According to DFT-PBEsol, calcium disilicide (CaSi2) (I41/amd, No. 141) has a mean atomic volume of 20.0 Å³ per atom. Experiment gives CaSi2 (P-3m1) a volume of 22.25 Å³/atom (diffraction).
At the PET-OMat-S (machine-learned potential) level, intermetallic TiNbAl2 (P4/mmm, No. 123) (2/2 SL) shows a mean atomic volume of 16.6 Å³ per atom.
According to DFT-PBEsol, calcium bismuth oxide (CaBi2O4) (C2/m, No. 12) has a mean atomic volume of 17.1 Å³ per atom.
According to DFT-HSE06, ordered CaGe0.5Si0.5N2 (I-4, No. 82) has a mean atomic volume of 12.6 Å³ per atom.
According to DFT-r2SCAN, AlInNSb (P-4m2, No. 115) has a mean atomic volume of 20.1 Å³ per atom.
At the DFT-PBEsol level, intermetallic Rh2PtAl4 (R-3m, No. 166) shows a mean atomic volume of 14.7 Å³ per atom.
At the PET-OMAD-S (machine-learned potential) level, discandium carbide (Sc2C) (P-3m1, No. 164) shows a mean atomic volume of 17.5 Å³ per atom.
At the PET-OMAD-S (machine-learned potential) level, In2GaAlSb2As2 (Cm) (4 + 4 superlattice) shows a mean atomic volume of 28.4 Å³ per atom.
According to SevenNet-0 (machine-learned potential), InZnAsSe (R3m, No. 160) has a mean atomic volume of 26.9 Å³ per atom.
At the DFT-r2SCAN level, SrCaAu2Zn2 (Pmc21) (1 + 1 superlattice) shows a mean atomic volume of 22.4 Å³ per atom.
At the MACE-MPA-0 (machine-learned potential) level, Zn2Hg4TeSSe4 (Cm) (2 + 2 superlattice) shows a mean atomic volume of 28.6 Å³ per atom.
According to DFT-PBEsol, intermetallic GdAlGa (P6/mmm, No. 191) (1/1 SL) has a mean atomic volume of 20.4 Å³ per atom.
According to SevenNet-l3i5 (machine-learned potential), ordered Ba3Sn0.5Ge0.5O (Pmma, No. 51) (2/2 SL) has a mean atomic volume of 33.1 Å³ per atom.
According to MS-PBEl, inverse Heusler GaNiFe2 has a mean atomic volume of 11.6 Å³ per atom. Measurements on GaNiFe2 (Fm-3m) find a volume of 12.07 Å³/atom (diffraction).
At the MS0 level, Mg2SnGeO6 (C2/m) (1 + 1 superlattice) shows a mean atomic volume of 10.0 Å³ per atom.
According to PET-MAD-S 1.6 (machine-learned potential), intermetallic TiZnGa (P63/mmc, No. 194) has a mean atomic volume of 15.2 Å³ per atom.
According to optB86b-vdW, SrLiP (P-6m2) has a mean atomic volume of 22.2 Å³ per atom.
According to PET-OMat-S (machine-learned potential), Nb2Ti2MoWCo2 (Pma2) (2 + 2 superlattice) has a mean atomic volume of 15.2 Å³ per atom.
At the optB88-vdW level, PdRu (P-6m2) (1 + 1 superlattice) shows a mean atomic volume of 14.4 Å³ per atom.
According to DFT-r2SCAN, intermetallic Ta6AgAu (P4/mmm, No. 123) (2/2 SL) has a mean atomic volume of 17.8 Å³ per atom.
According to rev-vdW-DF2, indium aluminum selenide (InAlSe3) (R3m, No. 160) has a mean atomic volume of 25.8 Å³ per atom.
At the MACE-MPA-0 (machine-learned potential) level, ordered Ag2In0.5Ga0.5 (C2/m, No. 12) (2/2 SL) shows a mean atomic volume of 18.7 Å³ per atom.
According to DFT-HSE06, CoScBC (Pmm2, No. 25) (3/3 SL) has a mean atomic volume of 10.9 Å³ per atom.
According to SevenNet-l3i5 (machine-learned potential), intermetallic Sr2La2CoRh (C2/m, No. 12) (2/2 SL) has a mean atomic volume of 32.3 Å³ per atom.
According to HSE12, niobium iridium platinum silicide (Nb2IrPtSi2) (Pmc21, No. 26) (1/1 SL) has a mean atomic volume of 14.7 Å³ per atom.
At the DFT-PBEsol level, CrInFCl2 (P4/mmm, No. 123) shows a mean atomic volume of 19.9 Å³ per atom.
According to MACE-MPA-0 (machine-learned potential), NiPt2PdSiGe (P3m1, No. 156) (2/2 SL) has a mean atomic volume of 14.9 Å³ per atom.
At the DFT-PBEsol level, Al4N2PAs (Amm2, No. 38) shows a mean atomic volume of 15.2 Å³ per atom.
At the SevenNet-0+D3(BJ) (machine-learned potential) level, BaGaSb (P3m1) (remark: doubtful: it relaxed to a cell whose proportions differ from the given one's by over 8%) shows a mean atomic volume of 31.5 Å³ per atom.
At the BLYP level, intermetallic LiPd2 (Fd-3m, No. 227) shows a mean atomic volume of 17.8 Å³ per atom.
According to DFT-r2SCAN, NaPoSeS (P2/c, No. 13) (2/2 SL) has a mean atomic volume of 25.4 Å³ per atom.
According to PET-OMat-S (machine-learned potential), cristobalite-type germanium dioxide (P41212, No. 92) has a mean atomic volume of 15.7 Å³ per atom. In experiments on GeO2 (P42/mnm), the volume is 9.26 Å³/atom (diffraction).